With r2SCAN meta-GGA, we obtain for the Ba1 Pt2 Zn2(100) surface in I4/mmm (film thickness 6.5 Å) (remark: doubtful) a density of states within about 0.2 eV of the Fermi level of 0.290 states/eV per atom.
Calculations on the (100) surface of RhPt in P4/nmm (10.9 Å film) with DFT (PBEsol) yield a density of states within about 0.2 eV of the Fermi level of 1.775 states/eV per atom.
With HSE06 hybrid DFT, we obtain for the (100) surface of Au6Cu3Ga2 in P-1 (4.6 Å film) (remark: doubtful) a density of states within about 0.2 eV of the Fermi level of 0.241 states/eV per atom.
With DFT-LDA, we obtain for a (001) film of Cr1 Ra1 S2 (thickness ≈ 9 Å, indices referred to the ordered cell) a density of states within about 0.2 eV of the Fermi level of 0.225 states/eV per atom, a spin polarisation near the Fermi level of 26.07 % and a largest spin moment on one atom of 3.256 μB.
Calculations on a sheet of Mo4 Se10 Ta1 in P1 (2 monolayers) with rVV10 yield a density of states within about 0.2 eV of the Fermi level of 0.384 states/eV per atom.
With optB88-vdW, we obtain for the Ca1 Ir1 Sr2(010) surface in Pnma (film thickness 9.7 Å) a density of states within about 0.2 eV of the Fermi level of 0.369 states/eV per atom.
Calculations on the Co1 Pd1 Ti2(110) surface in P4/mmm (film thickness 9.9 Å) with r²SCAN+rVV10 (remark: doubtful) yield a density of states within about 0.2 eV of the Fermi level of 0.884 states/eV per atom, a spin polarisation near the Fermi level of -3.59 % and a largest spin moment on one atom of 1.399 μB.
Calculations on a sheet of HfZr2S3Te3 in P1 (3 layers) with rVV10 yield a density of states within about 0.2 eV of the Fermi level of 0.142 states/eV per atom.
Calculations on the Mo6 Nb1 Ta5(001) surface in Immm (film thickness 13.5 Å) with DFT (PBEsol) yield a density of states within about 0.2 eV of the Fermi level of 0.828 states/eV per atom.
Calculations on the Nb2 Si2 Ta1(100) surface in P4/mbm (film thickness 6.7 Å) with r2SCAN meta-GGA yield a density of states within about 0.2 eV of the Fermi level of 0.907 states/eV per atom.
Calculations on the Al4 Co5 Ti1(101) surface in P4/mmm (film thickness 8.4 Å) with DFT (PBEsol) yield a density of states within about 0.2 eV of the Fermi level of 0.709 states/eV per atom, a spin polarisation near the Fermi level of -0.63 % and a largest spin moment on one atom of 1.245 μB.
With HSE12, we obtain for a (110) film of Au1 Ca2 Pd1 (≈10 Å thick, Ca → Sc substitution at the outermost Ca sites) a density of states within about 0.2 eV of the Fermi level of 0.541 states/eV per atom.
Calculations on the Al1 Cr4(110) surface in I4/m (film thickness 13.6 Å) with r2SCAN meta-GGA yield a density of states within about 0.2 eV of the Fermi level of 0.583 states/eV per atom.
Calculations on a (010) film of Co5 Cu1 Pt6 (thickness ≈ 11 Å, indexed as {110} in the underlying tetragonal cell, Ni substituted for the outermost Co) with HSE06 hybrid DFT (remark: doubtful: the cells may be in different spin or electronic states, so their differences needn't come from the stated change) yield a density of states within about 0.2 eV of the Fermi level of 0.279 states/eV per atom, a spin polarisation near the Fermi level of -15.51 % and a largest spin moment on one atom of 2.445 μB.
With r2SCAN meta-GGA, we obtain for Ca3Al2Si2 in Immm a density of states within about 0.2 eV of the Fermi level of 0.252 states/eV per atom.
Calculations on the Ag1 Cr1 Te2(10-10) surface in R-3m (film thickness 3.4 Å) with WC yield a density of states within about 0.2 eV of the Fermi level of 0.607 states/eV per atom, a spin polarisation near the Fermi level of 77.70 % and a largest spin moment on one atom of 3.709 μB.
With r2SCAN meta-GGA, we obtain for the Mn4 P2 U1(100) surface in P4_2/mnm (film thickness 3.5 Å) a density of states within about 0.2 eV of the Fermi level of 0.754 states/eV per atom, a spin polarisation near the Fermi level of 8.06 % and a largest spin moment on one atom of 3.735 μB.
Calculations on Mn3 Sn1 in P6_3/mmc with DFT-LDA yield a density of states within about 0.2 eV of the Fermi level of 1.508 states/eV per atom, a spin polarisation near the Fermi level of 56.87 % and a largest spin moment on one atom of 1.411 μB. Experiment gives it an ordered moment of 3 μB (for Mn, by neutron diffraction).
With HSEsol, we obtain for a (010) film of Ca1 Te3 Y2 (around 9 Å in thickness) a density of states within about 0.2 eV of the Fermi level of 0.357 states/eV per atom.
With DFT-LDA, we obtain for Co2 Ni1 W1 in I-4m2 a density of states within about 0.2 eV of the Fermi level of 1.263 states/eV per atom, a mean Fermi velocity of 1.685 10⁵ m/s, a spin polarisation near the Fermi level of -33.47 % and a largest spin moment on one atom of 0.424 μB.
With HSE06 hybrid DFT, we obtain for the Ag1 Pd6 Zn2(010) surface in Fmmm (film thickness 10.9 Å) a density of states within about 0.2 eV of the Fermi level of 0.257 states/eV per atom.
With DFT (PBEsol), we obtain for Ga1 In3 P2 Sb2 in R3m a density of states within about 0.2 eV of the Fermi level of 0.038 states/eV per atom, a shear modulus (Hill average) of 26.90 GPa, a Young's modulus (Hill average) of 69.35 GPa, an elastic constant C11 of 94.95 GPa, an elastic constant C12 of 36.99 GPa and an elastic constant C13 of 30.67 GPa.
With HISS, we obtain for the Hf3 O1(11-20) surface in P6_322 (film thickness 5.5 Å) a density of states within about 0.2 eV of the Fermi level of 0.614 states/eV per atom.
With r2SCAN meta-GGA, we obtain for the (100) surface of HfRuPtSi2 in I-4m2 (3.9 Å film) (remark: doubtful) a density of states within about 0.2 eV of the Fermi level of 0.360 states/eV per atom.